DFT results

kesterite-type ZnCu₂GeSe₄, -3% uniaxial strain along [110] by PET-MAD-S 1.6 (machine-learned potential) → V/N 22 Å3/atom; vs observed: unstrained ZnCu2GeSe4 (I-42m): volume = 21.73 Å³/atom (diffraction)
ordered Sn₀.₇₅Ge₀.₂₅O (Cm), at 1.5 GPa by HSE06@PBE → theoretical lowest direct bandgap 2.324 eV
HfSSe (P3m1), P3m1 order with 25% unlike pairs by DFT (r2SCAN) (remark: doubtful: it includes the strain energy of another functional's geometry) → formation energy -1.7 eV atom⁻¹
GeBiSbTe₄ (R3m) by rev-vdW-DF2 → formation energy -0.1 eV atom⁻¹
ordered Sr₀.₅Ca₀.₅TiO₃ (Cmmm), +2% biaxial strain in the (001) plane, other dimensions held by DFT (r2SCAN) → theoretical bandgap energy 2.2 eV
SnPbCl₄, freestanding sheet, +2% uniaxial strain along a shortest lattice vector by PW91 → theoretical bandgap energy 2.4 eV
ordered Mg₀.₃₇₅Zn₀.₆₂₅S₀.₁₂₅Se₀.₈₇₅ (Pm), -3% biaxial strain in the (010) plane by PBE0@PBE → theoretical lowest direct bandgap 3.312 eV
GeSe, freestanding sheet, +6% uniaxial strain along a shortest lattice vector by DFT-PBEsol → E_vac − E_CBM 3.9 eV
WB4 (Immm) by DFT (r2SCAN) → theoretical bandgap energy 0.0 eV
In₃Zr (Pm-3m) by r2SCAN+rVV10 → density of electronic states g(E) within roughly 0.2 eV on either side of the Fermi level 0.526 states/eV per atom, G_H 21.62 GPa, VRH Young's modulus 59.77 GPa, C11 105.3 GPa, C12 74.49 GPa, C44 27.12 GPa
InGaO3 (R-3), -2.4% uniaxial strain along [1-100], other dimensions held by DFT-PBEsol → strain energy E_s 6.683 meV atom⁻¹, uniaxial normal stress (compression negative) -8.029 GPa
CdAu₂Pd₄Li (Pmmm) by PET-OMat-S (machine-learned potential) → compression modulus 113 GPa
Pb₂Pd₂TaSc (R3m) by DFT-PBE → D_calc 10.77 g cm⁻³, avg. NN distance r_NN 2.731 angstrom, lattice constant a 4.524 angstrom, lattice constant c 22.26 angstrom, avg. 1NN shell distance (Pb site) 2.963 angstrom
fluorite-type CuAl₂ (Fm-3m), at 20 GPa by DFT-PBEsol (remark: without LO-TO splitting) → highest Γ-point phonon frequency 368 1/cm
Rh (Fd-3m) by DFT-PBE → compression modulus 198 GPa; vs observed: Rh (Fm-3m): bulk modulus = 270.4 GPa (measurement temperature between 1 and 300 K)
B2 RuTi, -0.8% biaxial strain in the (110) plane by DFT-PBEsol → D_calc 8.832 g cm⁻³, avg. NN distance r_NN 2.617 angstrom, minimum first-shell coordination distance d_min of Ti 2.617 angstrom, first-shell Ti bond distance (max.) 2.643 angstrom, (110) out-of-plane strain 0.693 %
ordered Sn₀.₅Si₀.₅O₂ (C2), at 4 GPa by DFT (r2SCAN) → theoretical lowest direct bandgap 3.489 eV
VScBr₆ (P-31m), on the lattice of ScVCl6 by PBE+D3(BJ) → density of electronic states g(E) within roughly 0.2 eV on either side of the Fermi level 0.663 states/eV per atom, spin polarization P close to the Fermi level 100 %, maximum local spin moment 1.687 μ_B
Ni₂PtCoSi₄ (Pm), +1.2% biaxial strain in the (001) plane by DFT (r2SCAN) → first-shell Co bond distance (max.) 2.799 angstrom, (001) out-of-plane strain -1.021 %
In2GaAlO6 (Cm) by PBE0@PBE → theoretical bandgap energy 4.5 eV
Li2TaNbO6 (R3), at 4 GPa by DFT-PBEsol → reciprocal of the direction-averaged inverse hole effective mass 2.173 m_e
AlGa₂Sc₃N₆ (Cm), +0.8% biaxial strain in the (100) plane by DFT-PBE → V/N 13 Å3/atom
ordered Hf₀.₅Zr₀.₅SiSe₄ (I-4m2) by DFT (r2SCAN) → electron band mass 0.23 m_e
ordered Hf₀.₅Zr₀.₂₅Ti₀.₂₅O₂ (Cm), -3% biaxial strain in the (010) plane by DFT-PBEsol → reciprocal of the direction-averaged inverse hole effective mass 2.469 m_e, strain energy E_s 28.87 meV atom⁻¹, average in-plane stress (tensile positive) -12.03 GPa
NbSSe (P-3m1) by optB86b-vdW → V/N 21 Å3/atom
TiSiO₄ (P-42₁m) by DFT (LDA) → theoretical lowest direct bandgap 1.491 eV
AlScO₃ (C2/m) by DFT-PBE → minimum first-shell coordination distance d_min of O 1.807 angstrom, first-shell O bond distance (max.) 2.320 angstrom
cubic LaH₂, +1.5% uniaxial strain along [001] by PBE+D3(BJ) → density of electronic states g(E) within roughly 0.2 eV on either side of the Fermi level 0.319 states/eV per atom, mean Fermi speed 5.064 10⁵ m/s, strain energy E_s 0.535 meV atom⁻¹, uniaxial normal stress (compression negative) 0.831 GPa
ordered Cd₀.₅Hg₀.₅S (P-4m2) by Stillinger-Weber (force field) → V/N 25 Å3/atom
Al₃SbAs₂ (P3m1), on the lattice of Ga3SbAs2 by DFT (r2SCAN) → theoretical bandgap energy 1.0 eV
ordered Ta₀.₂₅Nb₀.₇₅Se₂ (P2/m) by DFT-PBEsol → V/N 21 Å3/atom
ordered Ta₀.₂₅Nb₀.₇₅As₀.₅P₀.₅ (Cm), +1% biaxial strain in the (001) plane by MACE-MPA-0 (machine-learned potential) → strain energy E_s 3.406 meV atom⁻¹, average in-plane stress (tensile positive) 3.241 GPa